First-principles data

formula; symmetry; method; remark; theoretical bandgap energy [eV]; experiment
trigonal YThCCl₂; P3m1, trigonal; r2SCAN+rVV10; -; 0.0; -
hexagonal La₅Pb₃C; P6₃/mcm, hexagonal; PBEsol; -; 0.0; -
hexagonal LuCuO₂; P6₃/mmc, hexagonal; HSE06; -; 3.9; -
tetragonal LiMgSiPN₄; I4̄, tetragonal; HSE06; -; 5.0; -
trigonal ordered Cd₀.₂Zn₀.₈S; P3m1, trigonal; GW (G₀W₀@r2SCAN); -; 2.9; Cd0.2Zn0.8S (alloy, F-43m): band gap 3.25 eV (film, 190 nm, optical absorption)
monoclinic SnSO₄ (stannous sulfate); C2/c, monoclinic; HSE06; -; 4.8; -
Zn2PCl; I-42d; DD-r2SCANH with spin-orbit coupling; -; 3.5; -
rhombohedral InSe (indium monoselenide); R3̄m, rhombohedral; HSE06; -; 1.1; InSe (hexagonal): band gap 1.32 eV (30 K)
orthorhombic Ca₆SiN₂Se; Cmmm, orthorhombic; HSE06; -; 0.9; -
orthorhombic PbSnI₄; Pmm2, orthorhombic; HSE06; -; 1.8; -
elpasolite cesium silver antimony chloride; -; r2SCAN; -; 1.6; -
RbF3; I4/mcm; HSE06; -; 4.4; -
hexagonal KSbTe₂; P6₃/mmc, hexagonal; HSE06; -; 1.1; -
PbFCl-type calcium hydride bromide; -; rev-vdW-DF2; -; 3.9; -
orthorhombic Cs₃AuGe₄; Pmmn, orthorhombic; HSE06; -; 1.3; -
BaMgF4; Cmc21; HSE06; -; 9.3; optical gap 9.5 eV (absorption onset from transmission and excitation spectra)
tetragonal YSb₂O₄I; P4/mmm, tetragonal; r2SCAN; -; 1.0; -
monoclinic TeO₂ (tellurium dioxide); P2₁/c, monoclinic; HSE06; -; 3.3; TeO2 (amorphous): optical gap 3.79 eV (bulk glass)
orthorhombic KPO₃ (potassium metaphosphate); Pnma, orthorhombic; HSE06; -; 6.8; -
rhombohedral SmOBr (samarium oxybromide); R3̄m, rhombohedral; r2SCAN+rVV10; 4f levels left out; 3.9; -
cubic Ti₃Pd₈In₅; Pm3̄m, cubic; r2SCAN; -; 0.0; -
tetragonal AcVO₄; I4₁/amd, tetragonal; HSE06; -; 4.7; -
tetragonal SrRh₂Sb₂; I4/mmm, tetragonal; r2SCAN+rVV10; -; 0.0; -
demicheleite-(Cl) (bismuth sulfochloride); Pnma, orthorhombic; HSE06; -; 2.3; band gap 1.9 eV (powder)
rhombohedral Na₃SbBr₆; R3̄, rhombohedral; r2SCAN+rVV10; -; 3.2; -
orthorhombic Rb₂HfSe₃; Cmcm, orthorhombic; HSE06; -; 2.3; -
monoclinic KNO₂ (potassium nitrite); Cm, monoclinic; HSE06; -; 4.5; -
cubic Na₃VS₄ (sodium tetrathiovanadate); I4̄3m, cubic; HSE06; -; 1.9; Na3VS4 (P-421c): optical gap 2.1 eV (roughly, at an unstated temperature, by diffuse reflectance, on a powder)
hexagonal BaCdGe; P6̄m2, hexagonal; r2SCAN+rVV10; -; 0.0; -
hexagonal Y₅Rh₃; P6₃/mcm, hexagonal; r2SCAN; -; 0.0; -
trigonal MgAl₃Te₄I; P3̄m1, trigonal; r2SCAN+rVV10; -; 0.8; -
rhombohedral K₂Zn(CO₃)₂; R3̄m, rhombohedral; r2SCAN; -; 3.7; -